rock-salt ZnO (Fm-3m)
functional: DFT (PBE)
lattice constant a: 4.338 Å
experimental value: a = 4.275 Å (rocksalt, high-pressure phase, X-ray diffraction)

LaPdCu4 (R3m), In substituting for Pd, 1 in 4
functional: DFT (PBEsol)
lattice constant a: 5.012 Å
lattice constant c: 13.17 Å
mean distance from the doped site to its 12 nearest neighbours: 2.844 Å
change in volume per atom: 2.261 %

trigonal Mo4SSe7 (P3m1), substitutional niobium on the molybdenum site (Nb_Mo) (site 4 of 4), Nb doping level: 8.33%
functional: PBE+D3(BJ)
lattice constant a: 3.274 Å
lattice constant c: 25.09 Å
mean distance from the doped site to its 6 nearest neighbours: 2.556 Å
change in volume per atom: 0.241 %

orthorhombic Al4PAs3 (Amm2)
functional: r2SCAN meta-GGA
lattice constant a: 3.979 Å
lattice constant b: 7.958 Å
lattice constant c: 11.25 Å

trigonal In4Se3S (P3m1)
functional: PBE+D3(BJ)
lattice constant a: 3.987 Å
lattice constant c: 16.41 Å

monoclinic SnGe6Si3 (Cm), substitutional arsenic on the silicon site (As_Si) (site 1 of 3), substituted fraction x = 1/9
functional: DFT (PBEsol)
lattice constant a: 13.31 Å
lattice constant b: 4.058 Å
lattice constant c: 9.857 Å
mean distance from the doped site to its 4 nearest neighbours: 2.482 Å
change in volume per atom: 1.024 %

trigonal Ti2CrN3 (P-3m1)
functional: DFT (PBEsol)
lattice constant a: 2.970 Å
lattice constant c: 7.058 Å

cubic CaMg3 (Fm-3m)
functional: r2SCAN meta-GGA
lattice constant a: 7.454 Å

BiRuO3 (R3c), Pb substituting for Bi, 1 in 6
functional: r2SCAN meta-GGA
lattice constant a: 5.711 Å
lattice constant c: 13.04 Å
mean distance from the doped site to its 6 nearest neighbours: 2.569 Å
change in volume per atom: 1.186 %

orthorhombic In2GaSb3 (Imm2)
functional: r2SCAN meta-GGA
lattice constant a: 4.535 Å
lattice constant b: 13.60 Å
lattice constant c: 6.419 Å
density: 5.574 g/cm³
mean distance to the nearest neighbour: 2.720 Å
shortest distance between two atoms: 2.659 Å

tetragonal RuIrO4 (P-421m)
functional: r2SCAN meta-GGA
lattice constant a: 4.493 Å
lattice constant c: 6.294 Å

rhombohedral Ga3P3H2 (R3m)
functional: PBE+D3(BJ)
lattice constant a: 3.860 Å
lattice constant c: 32.07 Å
density: 3.660 g/cm³
mean distance to the nearest neighbour: 1.887 Å
mean spacing of the layers: 10.69 Å

monoclinic BiScTe3 (Cm)
functional: PBE+D3(BJ)
lattice constant a: 7.283 Å
lattice constant b: 4.208 Å
lattice constant c: 10.38 Å
density: 6.837 g/cm³
mean distance to the nearest neighbour: 2.948 Å
mean distance from Bi to its 6 nearest neighbours: 3.156 Å

PdNiGeSi, (010)-oriented slab, thickness t ≈ 12 Å (ordered-cell indices)
functional: DFT (PBE)
lattice constant a: 3.360 Å
lattice constant b: 6.032 Å
mean distance to the nearest neighbour: 2.385 Å
height between the outermost atoms: 10.63 Å

tetragonal rutile VO2
functional: DFT (PBEsol)
lattice constant a: 4.535 Å
lattice constant c: 2.804 Å
experimental value: a = 4.551, c = 2.851 Å (rutile type)

GaAlPAs (P3m1), Si substituting for As, 1 in 9
functional: r2SCAN meta-GGA
lattice constant a: 3.916 Å
lattice constant c: 6.499 Å
mean distance from the doped site to its 4 nearest neighbours: 2.403 Å
change in volume per atom: 0.027 %

Al2PAs (P-4m2)
functional: DFT (PBE)
lattice constant a: 3.971 Å
lattice constant c: 5.618 Å
density: 2.996 g/cm³
mean distance to the nearest neighbour: 2.418 Å
mean distance from Al to its 4 nearest neighbours: 2.433 Å

rhombohedral NaInO2 (R-3m)
functional: DFT (PBEsol)
lattice constant a: 3.239 Å
lattice constant c: 16.39 Å
experimental value: a = 3.235 Å (rhombohedral delafossite, hexagonal setting)

monoclinic Mg5ZnO6 (P2/m)
functional: DFT (PBE)
lattice constant a: 5.219 Å
lattice constant b: 3.016 Å
lattice constant c: 7.381 Å
β of the conventional cell: 90.02 °

tetragonal TiRuIrAl (P4mm)
functional: r2SCAN meta-GGA
lattice constant a: 3.053 Å
lattice constant c: 5.999 Å
density: 10.94 g/cm³
mean distance to the nearest neighbour: 2.611 Å
mean distance from Ir to its 14 nearest neighbours: 2.816 Å

monoclinic Ge2STe (Cm), substitutional phosphorus on the sulfur site (P_S), -2% biaxial strain in the (100) plane ({0001} of the parent hexagonal lattice), 1 in 9 substituted
functional: DFT (PBEsol)
lattice constant a: 7.265 Å
lattice constant b: 3.902 Å
lattice constant c: 6.664 Å
mean distance from the doped site to its 3 nearest neighbours: 2.499 Å
change in volume per atom: 0.240 %

orthorhombic TaW3C4 (Pmm2)
functional: DFT (PBEsol)
lattice constant a: 2.926 Å
lattice constant b: 5.685 Å
lattice constant c: 5.075 Å

trigonal NbWS3Te (P3m1), substitutional phosphorus on the sulfur site (P_S) (site 2 of 3), substituted fraction x = 1/12
functional: PBE+D3(BJ)
lattice constant a: 3.255 Å
lattice constant c: 12.65 Å
mean distance from the doped site to its 3 nearest neighbours: 2.421 Å
change in volume per atom: 0.990 %

ZrSeTe (P-6m2), Sb substituting for Se, 1 in 8
functional: PBE+D3(BJ)
lattice constant a: 3.815 Å
lattice constant c: 12.97 Å
mean distance from the doped site to its 3 nearest neighbours: 2.889 Å
change in volume per atom: 2.441 %

monoclinic Ag2In5 (C2/m)
functional: DFT (PBEsol)
lattice constant a: 10.07 Å
lattice constant b: 4.344 Å
lattice constant c: 7.205 Å
density: 8.448 g/cm³
mean distance to the nearest neighbour: 3.057 Å
β of the conventional cell: 99.97 °

tetragonal C (I41/amd), substitutional phosphorus (P_C), -1% biaxial strain in the (001) plane, 1/32 doping
functional: DFT (PBEsol)
lattice constant a: 2.490 Å
lattice constant c: 3.657 Å
mean distance from the doped site to its 4 nearest neighbours: 1.700 Å
change in volume per atom: 2.554 %

YScTa2O8 (P2), W substituting for Ta (site 1 of 2), 1 in 4
functional: DFT (PBEsol)
lattice constant a: 4.985 Å
lattice constant b: 5.589 Å
lattice constant c: 5.158 Å
mean distance from the doped site to its 6 nearest neighbours: 1.984 Å
change in volume per atom: -1.110 %

columbite-type SnO2, substitutional fluorine on the oxygen site (F_O), F doping level: 12.5%
functional: r2SCAN meta-GGA
lattice constant a: 4.817 Å
lattice constant b: 5.860 Å
lattice constant c: 5.355 Å
mean distance from the doped site to its 3 nearest neighbours: 2.248 Å
change in volume per atom: 6.142 %

ZrTiSi4 (C2/m)
functional: r2SCAN meta-GGA
lattice constant a: 14.26 Å
lattice constant b: 3.616 Å
lattice constant c: 7.231 Å
density: 4.479 g/cm³
mean distance to the nearest neighbour: 2.515 Å
β of the conventional cell: 90.09 °

orthorhombic TiIrO4 (Cmmm)
functional: DFT (PBEsol)
lattice constant a: 6.406 Å
lattice constant b: 6.441 Å
lattice constant c: 3.060 Å
density: 7.997 g/cm³
mean distance to the nearest neighbour: 1.967 Å
shortest distance between two atoms: 1.963 Å

tetragonal Fe6CoPt (P4/mmm)
functional: DFT (PBEsol)
lattice constant a: 4.048 Å
lattice constant c: 5.751 Å

Cu2O (P42/nnm), under -1.5% of biaxial strain in the (001) plane
functional: DFT (PBEsol)
lattice constant a: 4.169 Å
lattice constant c: 4.316 Å